Task: estimate the mBEEF result for La2PdPt in Amm2.
Answer: density of states within about 0.2 eV of the Fermi level 0.753 states/eV per atom and mean Fermi velocity 5.045 10⁵ m/s

Q: What does v2-sregTM give for Mg3ZnSn2O8 in R-3m?
A: The mean electron effective mass is 0.26 electron masses.

Task: estimate the PET-MAD-S 1.6+D3(BJ) (machine-learned potential) result for Zr3S2Se4 in P-3m1, trigonal (under biaxial strain of +2% in the (0001) plane).
Answer: energy relative to the unstrained cell 8.502 meV/atom and mean in-plane stress, positive in tension 2.736 GPa

Task: estimate the r²SCAN+rVV10 result for B5PAsSb3 in R3m, rhombohedral.
Answer: formation energy 0.18 eV per atom

In experiments on GaCsTe2 (C2/c), the volume is 38.40 Å³/atom (diffraction).
Q: What does r2SCAN meta-GGA give for GaCsTe2 in C2, monoclinic?
A: The volume is 48.1 Å³ per atom.

Q: What does PET-MAD-S 1.6 (machine-learned potential) give for KNbS2 in P-6m2?
A: The formation energy is -1.43 eV per atom.

Task: estimate the r²SCAN+SOC result for MoTi2Si2 in C2/m, monoclinic.
Answer: formation energy -0.34 eV per atom

Task: estimate the mBEEF result for Ti2Te in P6_3/mmc, hexagonal.
Answer: computed band gap 0.00 eV

Q: What does PET-OMAD-S (machine-learned potential) give for BeK2Rb2AsP in R3m, rhombohedral?
A: The volume is 34.4 Å³ per atom.

Task: estimate the HSE06 hybrid DFT result for KRb2TeH in P4/mmm, tetragonal (ε_[100] = +3%, uniaxial).
Answer: computed band gap 3.17 eV

Q: What does r2SCAN meta-GGA give for Ga3NSbAs in Cc, monoclinic?
A: The bulk modulus is 81 GPa.

Task: estimate the r2SCAN meta-GGA result for FeLu2KO6 in R-3, rhombohedral.
Answer: lattice constant a 5.828 Å, lattice constant c 13.94 Å, density 6.573 g/cm³ and mean distance to the nearest neighbour 2.000 Å

Q: What does HSE06 hybrid DFT give for Ba2SrAs2 in P-3m1?
A: The mean electron effective mass is 0.41 electron masses.

Task: estimate the r2SCAN meta-GGA result for Ti4CuAlN2 in P-6m2.
Answer: density of states within about 0.2 eV of the Fermi level 0.503 states/eV per atom

Q: What does PBEsol+DMFT give for Ga2Cu2S5 in P-3m1, trigonal?
A: The computed band gap is 0.00 eV.

Task: estimate the r²SCAN+rVV10 result for Zn2Cd2Se3Te in Cm, monoclinic.
Answer: volume 26.7 Å³ per atom